Simulation summary

WMoO6 in P21
functional: DFT-PBEsol
calculated band-gap energy: 1.22 eV

Mn₃Co₃AsSbP in #174
functional: rev-vdW-DF2
net magnetization: 1.05 Bohr magnetons per atom

alumina in #160, +2.4% [0001] uniaxial strain
functional: PBE+D3
remark: doubtful
E_strain: 5.794 meV atom⁻¹
axial stress under uniaxial loading (tensile positive): 8.294 GPa

MgCdZn₂O₄ in #156, ε_biax = +0.75% in the (11-20) plane
functional: PBE0@PBE
calculated min. direct gap: 2.740 eV

In₇P₆As in #44, -1% [001] uniaxial strain
functional: DFT-PBE
E_strain: 0.495 meV atom⁻¹
axial stress under uniaxial loading (tensile positive): -0.556 GPa

Sn₂SiGeS₄Se₄ in #5
functional: SCAN
calculated band-gap energy: 2.11 eV

Hg₃SeTe₂ in #164
functional: DFT-PBEsol
density of electronic states g(E) within roughly 0.2 eV on either side of the Fermi level: 0.514 states/eV per atom

InGaSeTe in P42/mcm
functional: MACE-MPA-0 (machine-learned potential)
E_form: -0.41 eV/atom

LaIn₃ in #221
functional: DFT-r2SCAN
remark: without LO-TO splitting
maximum zone-center phonon frequency (no LO-TO splitting): 143 cm-1

CuVSSe in Pmm2
functional: DFT (LDA)
net magnetization: 0.50 Bohr magnetons per atom

Cd₄SnS₃Te₂ in #107, with the lattice vectors of Pb₄SnS₃Te₂
functional: DFT (LDA)
mean nearest-neighbour distance: 2.645 angstrom
mean bond length between the Cd site and its 6 nearest neighbours: 3.024 angstrom

W₂MoO₉ in #65, ε_biax = -1.5% in the (001) plane
functional: DFT-PBEsol
remark: doubtful: the gap is so narrow that the bands may be inverted
electron effective mass m*: 0.22 m_e

Cd2V4O9F2 in Cm
functional: PBE+U
max. atomic spin moment m_s: 1.110 μ_B

WVSe₃Te in #156
functional: DFT-PBEsol
density of electronic states g(E) within roughly 0.2 eV on either side of the Fermi level: 0.301 states/eV per atom
spin polarisation in the vicinity of the Fermi level: -46.02 %
max. atomic spin moment m_s: 1.160 μ_B

ScGaAlN₃ in #156
functional: PET-OMat-S (machine-learned potential)
C44: 46.89 GPa

lithium gallium selenide in #40
functional: DFT-PBE
electron effective mass m*: 0.15 m_e

BaHgO₂ in #166, +2.4% [1-100] uniaxial strain
functional: DFT-PBE
volume: 25.3 Å3/atom
measured: unstrained BaHgO2 (P6322): volume 20.59 Å³/atom (diffraction)

VMoCo₂Si₂ in #115, at a pressure of 1.5 GPa
functional: DFT-PBE
remark: doubtful
density of electronic states g(E) within roughly 0.2 eV on either side of the Fermi level: 0.952 states/eV per atom

Er in Fm-3m, -0.8% uniaxial strain along [001]
functional: DFT-PBEsol
volume: 30.2 Å3/atom
measured: unstrained Er (P63/mmc): volume 30.50 Å³/atom (43 K, diffraction)

SrAl2PbO6 in I-42m
functional: DFT-r2SCAN
calculated min. direct gap: 0.244 eV

silicon-I
functional: DFT (LDA)
shear modulus (VRH average): 62.12 GPa
Young's modulus (Voigt–Reuss–Hill average): 153.5 GPa
C11: 159.8 GPa
C12: 65.00 GPa
C44: 74.45 GPa
measured: shear modulus 66.5 GPa, Young's modulus 160 GPa (300 K, nominal value), C11 166 GPa (cubic, single crystal, 298 K), C12 63.9 GPa (diamond, single crystal, pure), C44 79.6 GPa (cubic, single crystal, 298 K)

SnGeSeTe in #160
functional: DFT-PBE
remark: without LO-TO splitting
maximum zone-center phonon frequency (no LO-TO splitting): 165 cm-1

CoNiAl₂ in #123
functional: DFT-r2SCAN
density of electronic states g(E) within roughly 0.2 eV on either side of the Fermi level: 0.339 states/eV per atom
average band velocity magnitude at E_F: 6.351 10⁵ m/s
spin polarisation in the vicinity of the Fermi level: 20.36 %
max. atomic spin moment m_s: 0.805 μ_B

CdHfO3 in R3c
functional: DFT-r2SCAN
C33: 229.8 GPa
C44: 84.49 GPa
polycrystalline Poisson's ratio ν (Hill average): 0.313
polycrystalline longitudinal sound velocity: 5.776 km/s
transverse elastic wave velocity in the polycrystal: 3.015 km/s
Debye temperature (elastic): 429.8 K

Sc3In3GaN7 in R3m, +1.5% biaxial strain in the (0001) plane
functional: DFT-PBEsol
out-of-plane strain ε_⊥ for the (0001) orientation: -0.750 %

Ir3Pt in Cmmm
functional: DFT-PBE
volume: 14.8 Å3/atom

Nb in Im-3m
functional: DFT-PBEsol
length of lattice vector a: 3.269 angstrom
density: 8.834 g cm⁻³
mean nearest-neighbour distance: 2.831 angstrom
measured: a = 3.301 Å (cubic), density 8.6 g/cm³ (wire)

ordered Ni₂Ge₀.₅Sn₀.₅ in #187, at a pressure of 2.5 GPa
functional: AM05
density of electronic states g(E) within roughly 0.2 eV on either side of the Fermi level: 0.619 states/eV per atom

argutite (germanium dioxide), ε_biax = +1.5% in the (001) plane
functional: DFT-PBE
remark: doubtful
ε_s: 17.3
measured: unstrained GeO2 (P42/mnm): static permittivity 14.5 (single crystal, in the basal plane, infrared reflectance)

Ca₃AsTaO₇ in #107
functional: DFT (LDA)
remark: doubtful: it includes the strain energy of another functional's geometry
E_form: -2.91 eV/atom

CoAl₅ in #167
functional: PET-OMat-S (machine-learned potential)
wavenumber of the lowest-lying optical phonon at the Brillouin zone centre (negative if imaginary): -32.03 cm-1

Fe₅CuSe₆ in #148
functional: DFT-PBEsol
net magnetization: 0.90 Bohr magnetons per atom